Simulation summary

compound & space group & system & method & remark & result & experiment \\
\hline
tetragonal CuCd$_2$GaS$_4$ & No. 121 & Ag$_\text{Cu}$, substitution level 1/5 & DFT (PBE) & - & calculated widest gap in the density of states around E$_F$ 0.519 eV; calculated gap between the highest occupied and lowest unoccupied levels 0.519 eV & - \\
Zn4Se2STe & Pm & neutral S interstitial, 32-atom cell, from the pure elements & DFT (PBEsol) & - & E$_f$ 1.30 eV & - \\
rhombohedral Bi2Se3 & R-3m & sheet, 3 layers & PBE0@PBE & - & electron affinity 4.78 eV & - \\
rhombohedral ordered Ga$_{0.8}$Al$_{0.2}$As & No. 160 & Ga$_\text{As}^{0}$ (site 1 of 5), 30-atom supercell, referenced to the pure elements & MACE-MPA-0 (machine-learned potential) & - & E$_f$ 1.35 eV & - \\
B27-titanium monoboride & - & - & MACE-MPA-0 (machine-learned potential) & - & mean atomic volume 10.5 Å³/atom & volume 10.67 Å³/atom (diffraction) \\
orthorhombic ordered Hf$_{0.75}$Zr$_{0.25}$O$_2$ & No. 25 & Zr$_\text{i}^{0}$, 24-atom supercell, referenced to the pure elements & optB86b-vdW & doubtful: it includes the strain energy of another functional's geometry & E$_f$ 2.96 eV & - \\
hexagonal IrRhPt$_6$ & No. 187 & O$_\text{i}^{0}$, 24-atom supercell & DFT (r2SCAN) & doubtful: the cells may differ in a second way, such as a distortion that only some of them made, so their differences needn't come from the stated change & maximum host-atom displacement Δr$_{max}$ 0.612 Å & - \\
TiSi (titanium monosilicide) & - & (100) film, approximately 13 Å thick & DFT (PBEsol) & - & WF 2.98 eV & - \\